[HSE06] zinc aluminum bismuth sulfide (ZnAlBiS) (space group R3m, No. 160): density of electronic states g(E) within roughly 0.2 eV on either side of the Fermi level = 0.026 states/eV per atom
[WC] yttrium rhodium gallium silicide (Y₃RhGa₃Si₂) (space group P-62m, No. 189): density of electronic states g(E) within roughly 0.2 eV on either side of the Fermi level = 0.268 states/eV per atom
[LDA] Co2GaGe (space group Fm-3m): density of electronic states g(E) within roughly 0.2 eV on either side of the Fermi level = 0.431 states/eV per atom, average vF = 4.394 10⁵ m/s, spin polarization near EF = 20.03 %, largest atomic spin magnetic moment = 0.591 Bohr magnetons
[WC] yuanjiangite (AuSn), +2.4% biaxial strain in the (0001) plane: density of electronic states g(E) within roughly 0.2 eV on either side of the Fermi level = 0.341 states/eV per atom, average vF = 11.22 10⁵ m/s, average in-plane normal stress (+ tensile, − compressive) = 3.389 GPa
[SCAN] intermetallic Ru₇Al (space group Fm-3m, No. 225) (remark: doubtful): density of electronic states g(E) within roughly 0.2 eV on either side of the Fermi level = 1.107 states/eV per atom
[r2SCAN+rVV10] intermetallic ScNbMoGa (space group P4mm, No. 99), +1% biaxial strain in the (110) plane, other dimensions held: density of electronic states g(E) within roughly 0.2 eV on either side of the Fermi level = 0.656 states/eV per atom, average vF = 3.351 10⁵ m/s, E_strained − E_unstrained = 3.073 meV atom⁻¹, average in-plane normal stress (+ tensile, − compressive) = 2.821 GPa
[BLYP] intermetallic NbNi₄Ga (space group C2/m, No. 12), +2% biaxial strain in the (010) plane: density of electronic states g(E) within roughly 0.2 eV on either side of the Fermi level = 0.768 states/eV per atom
[r²SCAN] Pd (space group Fm-3m, No. 225): density of electronic states g(E) within roughly 0.2 eV on either side of the Fermi level = 2.162 states/eV per atom, average vF = 2.928 10⁵ m/s, Voigt–Reuss–Hill shear modulus = 41.34 GPa, polycrystalline Young's modulus (Hill) = 115.5 GPa, C11 = 215.3 GPa, C12 = 171.1 GPa [expt.: shear modulus 43 GPa (polycrystal, 298 K, coarse-grained, ultrasonic), Young's modulus 121 GPa, C11 226.2 GPa (280 K), C12 176 GPa (single crystal, 300 K)]
[LDA] potassium iridium sulfide (KIrS₂) (space group R-3m, No. 166): density of electronic states g(E) within roughly 0.2 eV on either side of the Fermi level = 0.283 states/eV per atom, average vF = 2.260 10⁵ m/s
[r²SCAN] intermetallic HfAuSn (space group F-43m, No. 216): density of electronic states g(E) within roughly 0.2 eV on either side of the Fermi level = 0.639 states/eV per atom, average vF = 4.784 10⁵ m/s, direction-averaged Drude plasma frequency = 4.410 eV, orientation-averaged ρλ product = 13.38 10⁻¹⁶ Ω m²
[SCAN+rVV10] scandium zirconium germanide (ScZr₂Ge₆) (space group P6/mmm, No. 191): density of electronic states g(E) within roughly 0.2 eV on either side of the Fermi level = 0.526 states/eV per atom
[PBEsol] intermetallic YV₂Ga₂ (space group I4/mmm, No. 139), at 20 GPa: density of electronic states g(E) within roughly 0.2 eV on either side of the Fermi level = 0.889 states/eV per atom
[r2SCAN+rVV10] Ni2As (space group P4/nmm): density of electronic states g(E) within roughly 0.2 eV on either side of the Fermi level = 0.836 states/eV per atom
[r²SCAN] As1 Cs1 P2 Zn4 (space group P4/mmm, No. 123), on the lattice of CsCd4P2As: density of electronic states g(E) within roughly 0.2 eV on either side of the Fermi level = 0.147 states/eV per atom
[HSEsol+SOC] intermetallic Ti₂WNi (space group Fm-3m, No. 225), +1.5% uniaxial strain along [001]: density of electronic states g(E) within roughly 0.2 eV on either side of the Fermi level = 0.306 states/eV per atom, average vF = 3.512 10⁵ m/s, E_strained − E_unstrained = 2.437 meV atom⁻¹, uniaxial stress (+ tensile, − compressive) = 3.751 GPa
[PBEsol] intermetallic FeCo₄Mn (space group P6/mmm, No. 191), +2.4% uniaxial strain along [0001] (remark: doubtful): density of electronic states g(E) within roughly 0.2 eV on either side of the Fermi level = 0.970 states/eV per atom, spin polarization near EF = -39.92 %, largest atomic spin magnetic moment = 2.922 Bohr magnetons, E_strained − E_unstrained = 6.583 meV atom⁻¹, uniaxial stress (+ tensile, − compressive) = 7.810 GPa
[r2SCAN+SOC] intermetallic MgLaAgAu (space group R3m, No. 160): density of electronic states g(E) within roughly 0.2 eV on either side of the Fermi level = 0.659 states/eV per atom, average vF = 4.998 10⁵ m/s
[LDA] barium zinc tin silicide (BaZnSnSi₂) (space group I-4m2, No. 119): density of electronic states g(E) within roughly 0.2 eV on either side of the Fermi level = 0.410 states/eV per atom
[LDA] zirconium sulfide (Zr₂S) (space group P-3m1, No. 164): density of electronic states g(E) within roughly 0.2 eV on either side of the Fermi level = 0.492 states/eV per atom, average vF = 3.307 10⁵ m/s
[LDA] intermetallic MoCr₇ (space group I4/mmm, No. 139), +2% biaxial strain in the (001) plane: density of electronic states g(E) within roughly 0.2 eV on either side of the Fermi level = 0.803 states/eV per atom
[N12] intermetallic IrPtCuAl (space group F-43m, No. 216): density of electronic states g(E) within roughly 0.2 eV on either side of the Fermi level = 0.342 states/eV per atom, average vF = 6.434 10⁵ m/s, Voigt–Reuss–Hill shear modulus = 76.64 GPa, polycrystalline Young's modulus (Hill) = 206.2 GPa, C11 = 278.7 GPa, C12 = 194.6 GPa
[PBEsol] intermetallic SrLuPt₂Ga₂ (space group P-3m1, No. 164): density of electronic states g(E) within roughly 0.2 eV on either side of the Fermi level = 0.522 states/eV per atom, Voigt–Reuss–Hill shear modulus = 31.43 GPa, polycrystalline Young's modulus (Hill) = 83.85 GPa, C11 = 162.3 GPa, C12 = 89.85 GPa, C13 = 52.89 GPa
[PBEsol] La2CuAgGe2 (space group P-6m2): density of electronic states g(E) within roughly 0.2 eV on either side of the Fermi level = 0.309 states/eV per atom, Voigt–Reuss–Hill shear modulus = 47.41 GPa, polycrystalline Young's modulus (Hill) = 119.3 GPa, C11 = 169.3 GPa, C12 = 60.57 GPa, C13 = 51.88 GPa
[r2SCAN+rVV10] Re1 Se1 Te3 Zr1 (space group P3m1, No. 156): density of electronic states g(E) within roughly 0.2 eV on either side of the Fermi level = 0.587 states/eV per atom